- Ni3Zn3GaPb (Amm2): GGA-PBEsol volume per atom 13.9 Å^3/atom
- In2NP (P3m1): DFT-LDA volume per atom 19.9 Å^3/atom
- B2 ruthenium monoaluminide: r2SCAN+rVV10 volume per atom 13.2 Å^3/atom [measured: volume 13.39 Å³/atom (diffraction)]
- TaWC2 (P3m1): r2SCAN meta-GGA volume per atom 13.3 Å^3/atom
- CsLaMoO5 (P4/nmm), at 3 GPa: PET-OMat-S (machine-learned potential) volume per atom 18.2 Å^3/atom
- Pb3Se2Te (Immm): GFN1-xTB (tight binding) volume per atom 27.4 Å^3/atom
- GeSb2SeTe3 (Imm2), at 3 GPa: AM05 volume per atom 28.8 Å^3/atom
- AgSbSeTe (P3m1), -1% biaxial strain in the (0001) plane: GGA-PBE volume per atom 26.6 Å^3/atom
- L12 scandium trialuminide, under biaxial strain of -0.75% in the (001) plane: GGA-PBE volume per atom 17.1 Å^3/atom
- ordered Sc0.4Al0.2Ga0.4N (R3m): GGA-PBEsol volume per atom 9.9 Å^3/atom
- TaW6 (C2/m), under biaxial strain of -1.2% in the (001) plane: GFN1-xTB (tight binding) volume per atom 16.4 Å^3/atom
- ordered ZnSe0.75S0.25 (Pm-3m): optB88-vdW volume per atom 19.0 Å^3/atom
- B2SbN (P-4m2): r2SCAN meta-GGA volume per atom 12.0 Å^3/atom
- K4InTaCl12 (R-3m): GGA-PBEsol volume per atom 28.3 Å^3/atom
- CsAg2In2As3 (P-4m2), under biaxial strain of -0.75% in the (001) plane: SevenNet-0 (machine-learned potential) volume per atom 27.9 Å^3/atom
- InGaAlSb3 (P3m1): GGA-PBE volume per atom 32.5 Å^3/atom
- ordered Li0.5Na1.5O (R-3m): GGA-PBEsol volume per atom 18.2 Å^3/atom
- PdIrSi (P-62m): PET-OMat-S (machine-learned potential) volume per atom 14.5 Å^3/atom
- MnP-type nickel monosilicide (Pnma), under biaxial strain of +0.8% in the (001) plane: PET-OMat-S (machine-learned potential) volume per atom 12.2 Å^3/atom [measured: unstrained NiSi (Pnma): volume 12.15 Å³/atom (diffraction)]
- NaSr2SiI (P4mm): PET-MAD-S 1.6 (machine-learned potential) volume per atom 42.1 Å^3/atom
- ordered Mg0.5Zn0.5 (Pm-3m), at 7.5 GPa: AM05 volume per atom 15.6 Å^3/atom
- MoW2O9 (Cmmm), +3% uniaxial strain along [001]: GGA-PBEsol volume per atom 15.3 Å^3/atom
- rock-salt zirconium mononitride (Fm-3m): RPBE volume per atom 12.3 Å^3/atom [measured: volume 11.99 Å³/atom (diffraction)]
- CuAlCr4S8 (F-43m), at 12 GPa: GGA-PBE volume per atom 15.9 Å^3/atom